compound  symmetry  functional  result  lab value
Al2(CN2)3  R-3c, no. 167  Boltzmann equation in r2SCAN  r2SCAN BTE coherent share of κ_lat at 300 K 4.76 %; r2SCAN Boltzmann-transport lattice thermal conductivity anisotropy (highest/lowest direction) at 300 K 1.50; lowest directional κL at 300 K (r2SCAN, phonon BTE) 12.59 W/(m K); mean phonon Γ/ω at 300 K (r2SCAN BTE) 1.11 %; average lattice thermal conductivity at 300 K from the Boltzmann transport equation with r2SCAN 14.68 W/(m K)  -
indium gallium nitride (InGa4N5)  P21, no. 4  Boltzmann equation in r2SCAN  r2SCAN BTE coherent share of κ_lat at 300 K 0.26 %; r2SCAN Boltzmann-transport lattice thermal conductivity anisotropy (highest/lowest direction) at 300 K 1.26; lowest directional κL at 300 K (r2SCAN, phonon BTE) 65.29 W/(m K); mean phonon Γ/ω at 300 K (r2SCAN BTE) 0.22 %; isotropic average of the lattice thermal conductivity at 300 K at the r2SCAN level 72.6 W/(m K)  InGa4N5 (alloy, P63mc): thermal conductivity = 4.7 W/(m K) (film, doped, 125 nm, along c, 295 K, time-domain thermoreflectance)
magnesium vanadium oxide (Mg3V2O8)  R-3m, no. 166  Boltzmann equation in r2SCAN  r2SCAN BTE coherent share of κ_lat at 300 K 5.22 %; r2SCAN Boltzmann-transport lattice thermal conductivity anisotropy (highest/lowest direction) at 300 K 1.18; lowest directional κL at 300 K (r2SCAN, phonon BTE) 8.70 W/(m K); mean phonon Γ/ω at 300 K (r2SCAN BTE) 1.48 %; average lattice thermal conductivity at 300 K from the Boltzmann transport equation with r2SCAN 9.22 W/(m K)  -
In7As5S3  Cm, no. 8  Boltzmann equation in r2SCAN+rVV10  r2SCAN BTE coherent share of κ_lat at 300 K 1.59 %; r2SCAN Boltzmann-transport lattice thermal conductivity anisotropy (highest/lowest direction) at 300 K 1.50; lowest directional κL at 300 K (r2SCAN, phonon BTE) 4.83 W/(m K); mean phonon Γ/ω at 300 K (r2SCAN BTE) 1.17 %; average lattice thermal conductivity at 300 K from the Boltzmann transport equation with r2SCAN 6.35 W/(m K); average κ_lat (r2SCAN+vdW, 300 K, grain size 50 nm) 2.2 W/(m K)  -
zinc gallium tin arsenide (ZnGaSnAs3)  P21, no. 4  Boltzmann equation in r2SCAN+rVV10  r2SCAN BTE coherent share of κ_lat at 300 K 2.00 %; r2SCAN Boltzmann-transport lattice thermal conductivity anisotropy (highest/lowest direction) at 300 K 1.09; lowest directional κL at 300 K (r2SCAN, phonon BTE) 15.63 W/(m K); mean phonon Γ/ω at 300 K (r2SCAN BTE) 0.90 %; average lattice thermal conductivity at 300 K (r2SCAN+rVV10) 16.5 W/(m K)  -
monoclinic ZnAs2  -  Boltzmann equation in r2SCAN  r2SCAN BTE coherent share of κ_lat at 300 K 1.98 %; r2SCAN Boltzmann-transport lattice thermal conductivity anisotropy (highest/lowest direction) at 300 K 1.31; lowest directional κL at 300 K (r2SCAN, phonon BTE) 9.36 W/(m K); mean phonon Γ/ω at 300 K (r2SCAN BTE) 1.04 %; average lattice thermal conductivity at 300 K from the Boltzmann transport equation with r2SCAN 10.42 W/(m K)  -
Mg3CdPo4  I-42m  Boltzmann equation in r2SCAN+rVV10  r2SCAN BTE coherent share of κ_lat at 300 K 2.83 %; r2SCAN Boltzmann-transport lattice thermal conductivity anisotropy (highest/lowest direction) at 300 K 1.01; lowest directional κL at 300 K (r2SCAN, phonon BTE) 2.99 W/(m K); mean relative phonon linewidth at 300 K (dispersion-corrected r2SCAN) 2.0 %; average lattice thermal conductivity at 300 K from the Boltzmann transport equation with r2SCAN 3.01 W/(m K)  -
BaCaMgWN4  P-1, no. 2  Boltzmann equation in r2SCAN  r2SCAN BTE coherent share of κ_lat at 300 K 7.88 %; r2SCAN Boltzmann-transport lattice thermal conductivity anisotropy (highest/lowest direction) at 300 K 1.85; lowest directional κL at 300 K (r2SCAN, phonon BTE) 2.95 W/(m K); average frequency-normalised phonon broadening at 300 K at the r2SCAN level 1.6 %; average lattice thermal conductivity at 300 K from the Boltzmann transport equation with r2SCAN 4.36 W/(m K)  -
gold indium telluride (AuIn3Te5)  C222, no. 21  Boltzmann equation in r2SCAN+rVV10  r2SCAN BTE coherent share of κ_lat at 300 K 30.18 %; r2SCAN Boltzmann-transport lattice thermal conductivity anisotropy (highest/lowest direction) at 300 K 1.24; lowest directional κL at 300 K (r2SCAN, phonon BTE) 0.34 W/(m K); mean phonon Γ/ω at 300 K (r2SCAN BTE) 5.92 %; average lattice thermal conductivity at 300 K (r2SCAN+rVV10) 0.39 W/(m K)  -
In2TeO6  P321, no. 150  Boltzmann equation in r2SCAN  r2SCAN BTE coherent share of κ_lat at 300 K 4.70 %; r2SCAN Boltzmann-transport lattice thermal conductivity anisotropy (highest/lowest direction) at 300 K 1.04; lowest directional κL at 300 K (r2SCAN, phonon BTE) 8.20 W/(m K); mean phonon Γ/ω at 300 K (r2SCAN BTE) 1.16 %; isotropic average of the lattice thermal conductivity at 300 K at the r2SCAN level 8.3 W/(m K)  -
calcium platinum oxide (CaPt3O6)  C2/m, no. 12  Boltzmann equation in r2SCAN  r2SCAN BTE coherent share of κ_lat at 300 K 1.00 %; r2SCAN Boltzmann-transport lattice thermal conductivity anisotropy (highest/lowest direction) at 300 K 4.46; lowest directional κL at 300 K (r2SCAN, phonon BTE) 6.19 W/(m K); mean phonon Γ/ω at 300 K (r2SCAN BTE) 0.80 %; average lattice thermal conductivity at 300 K from the Boltzmann transport equation with r2SCAN 18.96 W/(m K)  -
CuBe2BS4  Pnma, no. 62  Boltzmann equation in r2SCAN+rVV10  r2SCAN BTE coherent share of κ_lat at 300 K 8.86 %; r2SCAN Boltzmann-transport lattice thermal conductivity anisotropy (highest/lowest direction) at 300 K 1.49; lowest directional κL at 300 K (r2SCAN, phonon BTE) 3.64 W/(m K); mean phonon Γ/ω at 300 K (r2SCAN BTE) 2.29 %; average lattice thermal conductivity at 300 K (r2SCAN+rVV10) 4.4 W/(m K)  -
titanium tin oxide (Ti3Sn7O20)  Cmmm, no. 65  Boltzmann equation in r2SCAN  r2SCAN BTE coherent share of κ_lat at 300 K 5.15 %; r2SCAN Boltzmann-transport lattice thermal conductivity anisotropy (highest/lowest direction) at 300 K 1.28; lattice thermal conductivity along the least conductive direction at 300 K (r2SCAN) 14.6 W/(m K); mean phonon Γ/ω at 300 K (r2SCAN BTE) 1.45 %; average lattice thermal conductivity at 300 K from the Boltzmann transport equation with r2SCAN 16.18 W/(m K)  -
α-Mg3Sb2  -  Boltzmann equation in r2SCAN+rVV10  r2SCAN BTE coherent share of κ_lat at 300 K 9.00 %; r2SCAN Boltzmann-transport lattice thermal conductivity anisotropy (highest/lowest direction) at 300 K 1.02; lowest directional κL at 300 K (r2SCAN, phonon BTE) 1.54 W/(m K); mean phonon Γ/ω at 300 K (r2SCAN BTE) 6.00 %; average lattice thermal conductivity at 300 K from the Boltzmann transport equation with r2SCAN 1.55 W/(m K)  thermal conductivity = 2.08 W/(m K) (295 K)
SeO2  P42/mbc  Boltzmann equation in r2SCAN+rVV10  r2SCAN BTE coherent share of κ_lat at 300 K 13.25 %; r2SCAN Boltzmann-transport lattice thermal conductivity anisotropy (highest/lowest direction) at 300 K 2.88; lowest directional κL at 300 K (r2SCAN, phonon BTE) 1.45 W/(m K); mean phonon Γ/ω at 300 K (r2SCAN BTE) 3.14 %; average lattice thermal conductivity at 300 K (r2SCAN+rVV10) 2.4 W/(m K)  -
SnGeSeS  P21/m  Boltzmann equation in r2SCAN+rVV10  r2SCAN BTE coherent share of κ_lat at 300 K 2.75 %; r2SCAN Boltzmann-transport lattice thermal conductivity anisotropy (highest/lowest direction) at 300 K 5.75; lowest directional κL at 300 K (r2SCAN, phonon BTE) 1.02 W/(m K); mean phonon Γ/ω at 300 K (r2SCAN BTE) 1.46 %; average lattice thermal conductivity at 300 K from the Boltzmann transport equation with r2SCAN 3.01 W/(m K)  -
magnesium platinum fluoride (MgPtF6)  R-3, no. 148  Boltzmann equation in r2SCAN  r2SCAN BTE coherent share of κ_lat at 300 K 2.86 %; r2SCAN Boltzmann-transport lattice thermal conductivity anisotropy (highest/lowest direction) at 300 K 1.39; lowest directional κL at 300 K (r2SCAN, phonon BTE) 9.12 W/(m K); mean phonon Γ/ω at 300 K (r2SCAN BTE) 2.01 %; isotropic average of the lattice thermal conductivity at 300 K at the r2SCAN level 10.3 W/(m K)  -
CdZnSb3As  P41, no. 76  Boltzmann equation in r2SCAN  r2SCAN BTE coherent share of κ_lat at 300 K 2.22 %; r2SCAN Boltzmann-transport lattice thermal conductivity anisotropy (highest/lowest direction) at 300 K 1.29; lowest directional κL at 300 K (r2SCAN, phonon BTE) 3.30 W/(m K); mean phonon Γ/ω at 300 K (r2SCAN BTE) 1.53 %; average lattice thermal conductivity at 300 K from the Boltzmann transport equation with r2SCAN 3.93 W/(m K)  -
ThTe2O6  Pbcn, no. 60  Boltzmann equation in r2SCAN+rVV10  r2SCAN BTE coherent share of κ_lat at 300 K 15.00 %; mean phonon Γ/ω at 300 K (r2SCAN BTE) 3.60 %; average lattice thermal conductivity at 300 K (r2SCAN+rVV10) 3 W/(m K)  -
GaSi2PO2N4  I-42d, no. 122  Boltzmann equation in r2SCAN  r2SCAN BTE coherent share of κ_lat at 300 K 0.86 %; r2SCAN Boltzmann-transport lattice thermal conductivity anisotropy (highest/lowest direction) at 300 K 1.11; lattice thermal conductivity along the least conductive direction at 300 K (r2SCAN) 43.1 W/(m K); mean phonon Γ/ω at 300 K (r2SCAN BTE) 0.40 %; average lattice thermal conductivity at 300 K from the Boltzmann transport equation with r2SCAN 46.20 W/(m K)  -
Be2BO2(BO3)  Ima2  Boltzmann equation in r2SCAN  r2SCAN BTE coherent share of κ_lat at 300 K 2.00 %; r2SCAN Boltzmann-transport lattice thermal conductivity anisotropy (highest/lowest direction) at 300 K 2.89; lowest directional κL at 300 K (r2SCAN, phonon BTE) 9.84 W/(m K); mean phonon Γ/ω at 300 K (r2SCAN BTE) 1.50 %; isotropic average of the lattice thermal conductivity at 300 K at the r2SCAN level 19.1 W/(m K)  -
TlAuGeTe3  I422, no. 97  Boltzmann equation in r2SCAN  r2SCAN BTE coherent share of κ_lat at 300 K 37.00 %; r2SCAN Boltzmann-transport lattice thermal conductivity anisotropy (highest/lowest direction) at 300 K 1.10; mean phonon Γ/ω at 300 K (r2SCAN BTE) 4.90 %; isotropic average of the lattice thermal conductivity at 300 K at the r2SCAN level 0.28 W/(m K)  -
MgNb2O6  Pbcn  Boltzmann equation in r2SCAN  r2SCAN BTE coherent share of κ_lat at 300 K 10.22 %; r2SCAN Boltzmann-transport lattice thermal conductivity anisotropy (highest/lowest direction) at 300 K 1.65; lowest directional κL at 300 K (r2SCAN, phonon BTE) 4.95 W/(m K); mean phonon Γ/ω at 300 K (r2SCAN BTE) 1.66 %; average lattice thermal conductivity at 300 K from the Boltzmann transport equation with r2SCAN 6.13 W/(m K); r2SCAN orientationally averaged lattice thermal conductivity κ_lat for 20 nm grains at 300 K 2.9 W/(m K)  -
Li6Hf2Zr5TiNi8In6Pb2  Cm, no. 8  Boltzmann equation in r2SCAN  r2SCAN BTE coherent share of κ_lat at 300 K 29.06 %; mean phonon Γ/ω at 300 K (r2SCAN BTE) 3.40 %  -